Calculated properties

antimony trioxide (space group P2_1/m) was studied in HSE06+D3, where its calculated min. direct gap equals 3.83 eV, its theoretical density equals 6.01 g/cm³ and its formation energy ΔEcp relative to the most competing phases equals 17 meV/atom. As measured, Sb2O3 (Pccn) has an optical gap of 3.32 eV (taking the transition as direct, at an unstated temperature, by diffuse reflectance, on a powder). As measured, Sb2O3 (phase not stated) has a density of 5.67 g/cm³ (293 K).
KNa2(BF4)F2 (space group I-4m2) was studied in DFT-HSE06, where its calculated min. direct gap equals 7.90 eV.
TbAgTe2 (space group P-421m) was studied in DFT-HSE06 (remark: 4f levels left out), where its calculated min. direct gap equals 1.52 eV.
Na2TeI2Cl4 (space group C2/m) was studied in DFT-HSE06, where its calculated min. direct gap equals 2.55 eV.
CeNiPb (space group F-43m) was studied in DFT-PBEsol, where its calculated min. direct gap equals 0.23 eV.
Within DFT-HSE06, Na2Cu2MgTe3 (space group P6_3mc) is found to have a calculated min. direct gap of 1.72 eV.
KPbCl3 (space group R-3) was studied in DFT-HSE06, where its calculated min. direct gap equals 4.66 eV.
Within DFT-HSE06, CaMg(TeO3)2 (space group R-3) is found to have a calculated min. direct gap of 3.72 eV.
β-lead(II) oxide (space group Pbcm) was studied in DFT-HSE06, where its calculated min. direct gap equals 3.26 eV. Experiment gives PbO (P4/nmm) a smallest direct gap of 2.84 eV (300 K, optical absorption).
CsLiS (space group P4/nmm) was studied in DFT-HSE06, where its calculated min. direct gap equals 3.45 eV.
SbBO3 (space group Pc) was studied in DFT-HSE06, where its calculated min. direct gap equals 5.02 eV.
Within r2SCAN+rVV10, CsRbLiAlH6 (space group F-43m) is found to have a calculated min. direct gap of 3.23 eV.
Within DFT-HSE06, CuInSnTe4 (space group I-4) is found to have a calculated min. direct gap of 1.05 eV.
GaHF2 (space group P4/nmm) was studied in HSE06+D3, where its calculated min. direct gap equals 5.80 eV and its theoretical density equals 3.10 g/cm³.
LiScAs2O7 (space group C2) was studied in DFT-HSE06, where its calculated min. direct gap equals 6.07 eV, its theoretical density equals 3.79 g/cm³ and its formation energy ΔEcp relative to the most competing phases equals -18 meV/atom.
WIrGa (space group F-43m) was studied in DFT-HSE06, where its calculated min. direct gap equals 0.53 eV.
Within DFT-HSE06, LiAl(CN2)2 (space group C2/m) is found to have a calculated min. direct gap of 5.13 eV, a theoretical density of 2.41 g/cm³ and a formation energy ΔEcp relative to the most competing phases of 85 meV/atom.
YCl3 (space group P63/mcm) was studied in vdW-DF-cx, where its calculated min. direct gap equals 3.54 eV.
Within r2SCAN+rVV10, Ga2ICl7 (space group C2) is found to have a calculated min. direct gap of 2.16 eV.
Ba2Mg2WSb2O12 (space group P312) was studied in DFT-HSE06, where its calculated min. direct gap equals 4.22 eV.
TbBiNb2O8 (space group C2) was studied in DFT-HSE06 (remark: 4f levels left out), where its calculated min. direct gap equals 4.28 eV.
Within DFT-HSE06, tin monoxide (space group Pbca) is found to have a calculated min. direct gap of 1.90 eV, a calculated Eg^SOC of 1.84 eV, a theoretical density of 5.29 g/cm³ and a formation energy ΔEcp relative to the most competing phases of 38 meV/atom. Experiment gives SnO (P4/nmm) a smallest direct gap of 2.27 eV and a band gap of 0.7 eV. Experiment gives SnO (tetragonal, P4/nmm) a density of 6.45 g/cm³ (298 K).
Within DFT-r2SCAN, TlFeSe2 (space group I-42d) is found to have a calculated min. direct gap of 1.01 eV.
Within DFT-HSE06, bismuth tantalate (space group C2/c) is found to have a calculated min. direct gap of 4.16 eV, a calculated Eg^SOC of 3.80 eV, a theoretical density of 9.03 g/cm³ and a formation energy ΔEcp relative to the most competing phases of 8 meV/atom. In the lab, BiTaO4 (P-1) shows a band gap of 2.77 eV (powder, UV-visible diffuse reflectance). In the lab, BiTaO4 (phase not stated) shows a density of 9.149 g/cm³ (from XRD lattice parameters). In the lab, BiTaO4 (P-1) shows a band gap of 3.06 eV (powder, UV-vis diffuse reflectance).
BaZnAsH (space group P3m1) was studied in DFT-HSE06, where its calculated min. direct gap equals 2.04 eV.
BaCu2S2 (space group I4/mmm) was studied in DFT-HSE06, where its calculated min. direct gap equals 1.42 eV. In the lab, BaCu2S2 (α, Pnma) shows a band gap of 2.3 eV.
Pb4SnSe5 (space group I4/m) was studied in DFT-HSE06, where its calculated min. direct gap equals 0.41 eV.
Within DFT-HSE06, S3Br (space group P-1) is found to have a calculated min. direct gap of 2.81 eV.
Within r2SCAN+rVV10, Rb2(BF4)(HF2) (space group R3m) is found to have a calculated min. direct gap of 6.86 eV.
aluminum oxybromide (space group Pmmn) was studied in DFT-HSE06, where its calculated min. direct gap equals 5.85 eV.
Within r2SCAN+rVV10, CaLaN2H (space group Pmn2_1) is found to have a calculated min. direct gap of 1.07 eV.
Within DFT-HSE06, rubidium dititanate (space group C2/m) is found to have a calculated min. direct gap of 5.14 eV.